First-principles data

* Ti11Ag6 (I4/mmm): DFT-r2SCAN magnetic moment 0.0 μB per atom
* Be3Hf2Mo (P6_3/mmc): DFT-r2SCAN density 9.45 g/cm³, energy above competing phases 177 meV/atom, cohesive energy 5.00 eV/atom, states at Fermi level 0.45 per eV per atom
* Au3Bi2In3Sn4 (P3m1): DFT-r2SCAN shear modulus 13 GPa, Young's modulus 37 GPa
* AuSnF8 (C2/c): DFT-r2SCAN density 5.51 g/cm³, energy above competing phases 47 meV/atom, cohesive energy 3.15 eV/atom
* Ti4P7 (Pm): DFT-r2SCAN density 4.10 g/cm³, energy above competing phases 99 meV/atom, cohesive energy 4.72 eV/atom, states at Fermi level 0.34 per eV per atom
* Cl3HgRb (R-3c): DFT-r2SCAN formation energy -1.3 eV per atom
* KNaMn2O4 (C2/m): r²SCAN+rVV10 calculated least direct gap 2.39 eV
* CsLi2FeF6 (Immm): DFT-r2SCAN formation energy -2.9 eV per atom
* FeKS5Y2 (P3m1): r²SCAN, by a search for non-collinear orders net moment with spins free to turn 0.00 μB per formula unit
* Be2Nb3 (P4/mbm): DFT-r2SCAN density 6.92 g/cm³, energy above competing phases -13 meV/atom, cohesive energy 5.53 eV/atom, states at Fermi level 0.85 per eV per atom
* F6NS2Sb (C2/m): r²SCAN+D4 density 2.98 g/cm³, energy above competing phases 78 meV/atom
* AlPO4 (C2): DFT-r2SCAN volume 17 Å³ per atom; vs measured: AlPO4 (P3221): volume 12.88 Å³/atom (298 K, diffraction)
* Li2AlTaO5 (P4/nmm): DFT-HSE06 calculated least direct gap 6.49 eV
* RbBe2F5 (P321): DFT-r2SCAN density 2.87 g/cm³, energy above competing phases -7 meV/atom, cohesive energy 5.02 eV/atom
* Cl6NiTl2V (Fm-3m): r²SCAN+rVV10 magnetic moment 0.5 μB per atom
* NiHg2 (P4/mmm): DFT-r2SCAN density 13.13 g/cm³, energy above competing phases 78 meV/atom, cohesive energy 1.79 eV/atom, states at Fermi level 0.59 per eV per atom
* ClHg (P-1): r²SCAN+rVV10 formation energy -0.7 eV per atom; vs measured: ClHg (I4/mmm): formation enthalpy -0.6846 eV/atom (298 K)
* Eu2BeZnSi2 (P-6m2): DFT-r2SCAN shear modulus 52.1 GPa, Young's modulus 122 GPa
* CdH4Na2 (Fddd), element: H: DFT-r2SCAN mean binding energy of the H 0.21 eV per atom, swelling with the H, against the emptied crystal 10.5 %, energy above rivals with all the H removed 7 meV per atom, size of the swelling with its H 10.5 %, mean binding energy of H 0.21 eV
* S12Ti7 (P-1): DFT-r2SCAN density 3.37 g/cm³, energy above competing phases -2 meV/atom, cohesive energy 5.17 eV/atom, states at Fermi level 0.49 per eV per atom
* CuIMo2Te2 (P-6m2): DFT-r2SCAN formation energy -0.2 eV per atom
* Na8O6Ti (R-3): a learned potential, on a structure that the potential relaxed and DFT didn't volume by a learned potential, on a structure that it relaxed and DFT didn't 12.01 Å³ per atom, formation energy by a learned potential, on a structure that it relaxed and DFT didn't -1.796 eV per atom, energy above rivals by a learned potential, on a structure that it relaxed and DFT didn't 167 meV per atom
* PtS2Se2Zr (P-3m1): r²SCAN+rVV10 volume 22 Å³ per atom
* BaTe3Ti (Pnma): r²SCAN+rVV10 magnetic moment 0.0 μB per atom